[DFT-r2SCAN] Ag2Cu2O3 (space group I41/amd): energy of formation = -0.51 eV per atom
[DFT-r2SCAN] Na2Au (space group I4/mcm): volume = 24.8 Å³ per atom [experimental value: volume = 25.31 Å³/atom (diffraction)]